## chalcopyrite ZnSiAs2 (space group I-42d)
r2SCAN0 results
lattice constant a: 5.596 Å
lattice constant c: 10.864 Å
measured: a = 5.61, c = 10.88 Å (chalcopyrite, 298 K)

## ZrCl4 (space group P2/c)
r2SCAN+D4 results
lattice constant a: 6.366 Å
lattice constant b: 7.477 Å
lattice constant c: 6.278 Å
cell angle β: 108.90 degrees
measured: a = 6.361, b = 7.407, c = 6.256 Å (X-ray diffraction, on the paper's own axes)

## CdCr₂S₄ thiospinel
revPBE+D3 results
remark: D3 may have made this false
lattice constant a: 10.144 Å
measured: a = 10.247 Å (cubic spinel, 300 K, X-ray diffraction)

## eulytine (Bi₄Si₃O₁₂)
LAK results
lattice constant a: 10.406 Å
measured: a = 10.3 Å (eulytite, neutron diffraction)

## orthorhombic BaBr2 (space group Pnma)
PBE+D3 results
lattice constant a: 8.218 Å
lattice constant b: 4.954 Å
lattice constant c: 9.913 Å
measured: a = 8.276, b = 4.956, c = 9.919 Å (quoted from Brackett et al., on the paper's own axes)

## filled skutterudite LaRu₄Sb₁₂
LAK results
lattice constant a: 9.500 Å
measured: a = 9.273 Å

## hexagonal Ba₃MgSb₂O₉ (space group P6₃/mmc)
revPBE+D3 results
lattice constant a: 5.869 Å
lattice constant c: 14.524 Å
measured: a = 5.844, c = 14.409 Å (diffraction)

## rhombohedral NaInO₂ (space group R3̄m)
vdW-DF2 results
lattice constant a: 3.339 Å
lattice constant c: 16.621 Å
measured: a = 3.235, c = 16.35 Å (CsCl2I type)

## stannite Cu₂ZnSnSe₄
PBEsol results
lattice constant a: 5.661 Å
lattice constant c: 11.305 Å
measured: a = 5.681, c = 11.34 Å (stannite, 300 K)

## orthorhombic CsGeB₃O₇ (space group Pna2₁)
optB88-vdW results
lattice constant a: 9.588 Å
lattice constant b: 9.728 Å
lattice constant c: 7.042 Å
measured: a = 9.542, b = 9.823, c = 7.009 Å (293 K, diffraction, on the paper's own axes)

## hexagonal Co₂Al₅ (space group P6₃/mmc)
RPBE results
lattice constant a: 7.729 Å
lattice constant c: 7.643 Å
measured: a = 7.671, c = 7.62 Å (hexagonal)

## chalcopyrite ZnSnP₂
rVV10 results
lattice constant a: 5.724 Å
lattice constant c: 11.486 Å
measured: a = 5.65, c = 11.3 Å

## hexagonal TiB₂
vdW-DF-cx results
lattice constant a: 3.027 Å
lattice constant c: 3.202 Å
measured: a = 3.028 Å (hexagonal)

## ZnCo2O4 (space group Fd-3m)
PBEsol results
lattice constant a: 8.039 Å
measured: a = 8.06 Å (spinel)

## cubic LaOs₄Sb₁₂ (space group Im3̄)
r2SCANh results
lattice constant a: 9.335 Å
measured: a = 9.308 Å

## C15 YRh₂
PBE0 results
lattice constant a: 7.472 Å
measured: a = 7.459 Å (C15 Cu2Mg type)

## tetragonal La₃Si₂ (space group P4/mbm)
HSE06 results
lattice constant a: 7.931 Å
lattice constant c: 4.496 Å
measured: a = 7.87, c = 4.5 Å

## γ-Si3N4 (space group Fd-3m)
BEEF-vdW results
lattice constant a: 7.775 Å
measured: a = 7.8 Å (γ, powder, X-ray diffraction)

## BaTm2CuO5 (space group Pnma)
r2SCAN+U results
lattice constant a: 12.016 Å
lattice constant b: 5.597 Å
lattice constant c: 7.042 Å
measured: a = 12.101, b = 5.628, c = 7.079 Å (diffraction, on the paper's own axes)

## triclinic NbI₅ (space group P1̄)
vdW-DF-cx results
lattice constant a: 6.956 Å
lattice constant b: 7.530 Å
lattice constant c: 10.219 Å
cell angle α: 109.01 degrees
cell angle β: 90.85 degrees
cell angle γ: 116.39 degrees
measured: a = 7.591, b = 10.322, c = 6.977 Å (X-ray diffraction, on the paper's own axes)

## RuB2-type OsB₂
PBEsol results
lattice constant a: 2.862 Å
lattice constant b: 4.667 Å
lattice constant c: 4.064 Å
measured: a = 2.872, b = 4.684, c = 4.076 Å (diffraction, on the paper's own axes)

## A15 Mo3Ga (space group Pm-3n)
HSE06+D3 results
lattice constant a: 4.853 Å
measured: a = 4.94 Å (A15)

## LuCoC2 (space group Amm2)
vdW-DF3-opt2 results
lattice constant a: 3.411 Å
lattice constant b: 4.457 Å
lattice constant c: 5.917 Å
measured: a = 3.421, b = 4.488, c = 5.989 Å (295 K, powder X-ray diffraction, on the paper's own axes)

## UB4 (space group P4/mbm)
PBEsol results
lattice constant a: 6.978 Å
lattice constant c: 3.916 Å
measured: a = 7.066, c = 3.97 Å (tetragonal, X-ray diffraction)